First-principles data

| crystal | symmetry | case | lab value | functional | remark | result |
|---|---|---|---|---|---|---|
| HfN2Sm | R-3m | - | - | DFT (r2SCAN) | - | calculated density 10.99 g/cm^3; decomposition energy (negative if stable) -33 meV per atom; N(EF) 0.23 per eV per atom |
| orthorhombic palladium disulfide | - | - | density = 4.75 g/cm³ | r2SCAN+rVV10 | - | calculated density 4.95 g/cm^3; decomposition energy (negative if stable) -30 meV per atom; cohesive energy per atom 3.88 eV/atom |
| IrSbSe | Pca21 | - | IrSbSe (pyrite type, P213): density = 11.04 g/cm³ (298 K, ordered, X-ray density) | DFT (r2SCAN) | - | calculated density 10.80 g/cm^3; decomposition energy (negative if stable) -122 meV per atom; cohesive energy per atom 4.61 eV/atom |
| hafnium titanate | C2/c | - | HfTiO4 (columbite-type (alpha-PbO2), disordered cations, Pbcn): bulk modulus = 147 GPa (ceramic, 300 K, high-pressure x-ray diffraction) | DFT (r2SCAN) | - | B0 233 GPa |
| RaThTe4 | P21 | gap: G0W0, wavelength: 1064, thickness: 500 | - | an independent-particle absorption spectrum (r2SCAN+rVV10, shifted to G0W0's gap) | - | calculated optical absorption edge minus bandgap 0.63 eV; variation of the optical absorption onset with polarisation 0.18 eV; linear absorption coefficient at a wavelength of 1064 nm 0.00 per μm; maximum theoretical power conversion efficiency (PCE) of a solar absorber layer 500 nm thick 13.7 %; n(1064 nm) 4.72; Δn(1064 nm) 2.691 |
| Cu3NaSe4Ti | P-43m | temperature: 300 | - | Boltzmann equation in PET-MAD, on a structure that the potential relaxed and DFT didn't | - | mean lattice thermal conductivity κL at 300 K (BTE, machine learning potential) 1.74 W m⁻¹ K⁻¹; maximum directional lattice thermal conductivity κ_lat at T = 300 K (BTE with MLIP force constants) 1.74 W m⁻¹ K⁻¹; smallest principal value of the MLIP-based BTE lattice thermal conductivity tensor at 300 K 1.74 W m⁻¹ K⁻¹; anisotropy factor κ_lat(max)/κ_lat(min) at T = 300 K from the BTE with MLIP force constants 1.00; isotopically pure mean κL at 300 K (MLIP, BTE) 1.76 W m⁻¹ K⁻¹; average phonon linewidth-to-frequency ratio at 300 K from the Boltzmann transport equation with a machine-learned interatomic potential 3.5 % |
| Mn3SeS2 | I4/mmm | - | - | r2SCAN+rVV10 | - | effective hole mass mh* along the direction of largest mass 1.44 m0; splitting between the top two valence bands at the VBM 0.11 eV; minimum interband spacing to the next-higher band over near-edge electron states 0.10 eV; minimum energy spacing between the highest and second-highest valence bands near the band edge 0.06 eV |
| NbSeBr | R3m | - | - | r2SCAN+D4 | - | minimum energy spacing between the highest and second-highest valence bands near the band edge 0.09 eV; lowest hole effective mass in any crystal direction 5.09 m0; effective hole mass mh* along the direction of largest mass 14.54 m0; splitting between the top two valence bands at the VBM 0.33 eV; abs(Ec↑ − Ec↓) 0.17 eV; energy separation between the VBM and the opposite-spin valence band edge 0.25 eV |
| Ca3Nb8O24Sr4 | Pm | wavelength: 633, thickness: 10 | - | DFT (r2SCAN) | - | minimum plasma energy over polarizations 3.87 eV; second-largest principal plasma energy ħω_p as a fraction of the largest 0.99; spectral bandwidth of optical hyperbolicity 0.00 eV; imaginary part of the interband dielectric function averaged over 800–2500 nm 1.0 |
| AcF6Li2Rb | P4/mmm | - | - | DFT (PBEsol) | - | average volume per atom 12.2 Å³/atom |
| Ga8Mo3Pa3 | Immm | - | - | DFT (r2SCAN) | - | formation energy per atom -0.31 eV/atom |
| Na2CoRhO4 | R-3m | temperature: 300, grain: 20 | - | Boltzmann equation in PET-MAD, on a structure that the potential relaxed and DFT didn't | - | proportion of lattice thermal conductivity due to interband phonon tunnelling at 300 K (Boltzmann transport, machine-learned interatomic potential) 1 %; MLIP-BTE ratio of four-phonon to total scattering for heat-conducting modes at T = 300 K 9 %; Λ50 at 300 K (phonon BTE, MLIP) 48.3 nm; mean LTC in 20 nm grains at 300 K from Boltzmann transport calculations using a machine-learned force field 10.3 W m⁻¹ K⁻¹ |
| CdHNaO2 | Cmcm | - | - | r2SCAN+rVV10 | or more | effective hole mass mh* along the direction of largest mass 50 m0 |
| sodium lanthanum titanate | R-3 | - | - | a learned potential, harmonic, on a structure that the potential relaxed and DFT didn't | - | MLIP-predicted lowest ω_opt(Γ) (< 0 if imaginary) -75 1/cm; highest zone-centre mode wavenumber from an ML force field neglecting LO/TO splitting 878 1/cm; lowest phonon frequency at cell-doubling wavevectors from a machine-learning potential (negative if imaginary) -8 1/cm; MLIP minimum phonon frequency ω_min (negative if imaginary, otherwise 0) -75 1/cm; maximum phonon frequency (machine-learning potential) 879 1/cm |
| HfLi2Se3 | C2/m | - | - | DFT (r2SCAN) | - | average volume per atom 20.5 Å³/atom |
| brannerite-type magnesium metavanadate | - | - | - | the Bethe-Salpeter equation (on r2SCAN's bands) | - | BSE-calculated electron–hole binding energy of the lowest-lying spin-singlet exciton 0.943 eV; E(first bright exciton) − E(S1) 0.000 meV; splitting between the lowest singlet and the first non-dark singlet 0.000 meV; total oscillator strength f_tot of the first bright exciton 0.29 per nm³; oscillator strength f of the lowest-energy bright exciton, maximized over light polarization 0.9 per nm³; E(S1) − E(T1) 401.3 meV |
| MgWO4 | P2/c | gap: G0W0 | - | the Bethe-Salpeter equation (on r2SCAN's bands, from G0W0's gap) | - | calculated energy of the lowest optically active exciton (with Eg from G0W0) 3.93 eV |
| BiF6H3 | Pm-3 | - | - | hybrid DFT (HSE06) | - | calculated bandgap energy 6.64 eV |
| hexagonal lanthanum hydroxide | - | - | - | hybrid DFT (HSE06) | - | average volume per atom 10.3 Å³/atom |
| LN-type zinc metastannate | - | - | - | DFT (r2SCAN) | - | effective hole mass mh* along the direction of largest mass 6.30 m0; splitting between the top two valence bands at the VBM 0.00 eV; minimum vertical separation between the two lowest conduction bands near the CBM 4.43 eV; minimum energy spacing between the highest and second-highest valence bands near the band edge 0.00 eV |
| CuYZn | Imm2 | - | - | DFT (r2SCAN) | - | ρel-ph (T = 300 K, lowest-resistivity direction) 29.95 μΩ·cm; resistivity anisotropy ρ_max/ρ_min 2.19; phonon-limited resistivity at 77 K from the Ziman formula (r2SCAN) 8.54 μΩ·cm; phonon-limited temperature coefficient of resistivity α (r2SCAN, 300 K) 0.348 % per K; Drude momentum relaxation time at T = 300 K calculated with r²SCAN 7.1 fs; unscreened plasma frequency ωp from the r²SCAN functional 3.99 eV |
| t-zirconia | - | - | ZrO2 (baddeleyite, P21/c): size of the birefringence = 0.07 (greatest minus least index); ZrO2 (tetragonal, P42/nmc): refractive index = 2.05 (film, visible region, approximate) | r2SCAN, of the electrons alone, at long wavelengths | - | refractive index 2.253; linear birefringence 0.132 |
| Te7Y | Pm-3m | - | - | r2SCAN, from the optical spectrum | - | plasma frequency of the Drude term 8.63 eV |
| O3PbSr2 | Imm2 | - | - | r2SCAN+rVV10 | - | calculated density 6.92 g/cm^3; cohesive energy per atom 5.02 eV/atom |
| AgIn2Se3I | P1 | - | - | r2SCAN+rVV10 | - | electron effective mass for density of states calculations 0.18 m0; electron effective mass in the lightest direction 0.17 m0; heaviest principal electron mass 0.23 m0; CB to CB+1 separation ΔE at the CBM k-point 1.60 eV; DOS effective mass md* for holes 1.41 m0; lowest hole effective mass in any crystal direction 0.45 m0 |
| BLiO4Si | R-3 | - | - | r2SCAN+rVV10 | - | calculated density 1.67 g/cm^3; cohesive energy per atom 6.01 eV/atom |
| GeHf2I4N2 | Pm | - | - | r2SCAN+D4 | - | lowest optical phonon frequency ω_opt(Γ) 17 1/cm; highest phonon frequency at Γ with the non-analytical term correction 654 1/cm |
| AcNb2O8Y | I-4 | - | - | r2SCAN+rVV10 | - | magnetic moment per atom 0.00 μB per atom |
| CdNa6Te4 | P63mc | - | - | r2SCAN+rVV10 | - | calculated density 3.73 g/cm^3; decomposition energy (negative if stable) 8 meV per atom; cohesive energy per atom 2.65 eV/atom |
| PoTh | Pm-3m | - | - | DFT (r2SCAN) | - | minimum over directions of the r2SCAN phonon-limited resistivity ρ at 300 K 9.95 μΩ·cm; resistivity ratio of the least conductive to the most conductive direction at the r2SCAN level 1; phonon-limited resistivity at 77 K from the Ziman formula (r2SCAN) 2.08 μΩ·cm; phonon-limited temperature coefficient of resistivity α (r2SCAN, 300 K) 0.343 % per K; Drude momentum relaxation time at T = 300 K calculated with r²SCAN 29.9 fs; unscreened plasma frequency ωp from the r²SCAN functional 4.06 eV |
| GePbS2 | Pmc21 | - | - | r2SCAN+rVV10 | - | magnetic moment per atom 0.00 μB per atom |
| Ca3Sn4Te7 | R-3m | - | - | r2SCAN+rVV10 | - | average volume per atom 32.3 Å³/atom |